Computed values

Al2InN3 (Cmc2_1) by DFT (r2SCAN) -> dS/dΩ of the strongest Raman line with ω > 50 cm⁻¹ 136.9 10⁻⁹ per cm and steradian, total Raman scattering efficiency above 50 cm⁻¹ (excluding LO modes) 560.2 10⁻⁹ per cm and steradian, strongest-peak-to-total Raman area ratio A_peak/A_total 24 %, maximum phonon frequency ω_max at the Gamma point (no NAC) 724 cm⁻¹
ZrGeO4 (I41/a) by DFT (r2SCAN) -> dS/dΩ of the strongest Raman line with ω > 50 cm⁻¹ 129.0 10⁻⁹ per cm and steradian, total Raman scattering efficiency above 50 cm⁻¹ (excluding LO modes) 496.5 10⁻⁹ per cm and steradian, strongest-peak-to-total Raman area ratio A_peak/A_total 26 %, maximum phonon frequency ω_max at the Gamma point (no NAC) 794 cm⁻¹; vs lab value: highest zone-centre phonon = 802 cm⁻¹ (powder, Raman spectroscopy)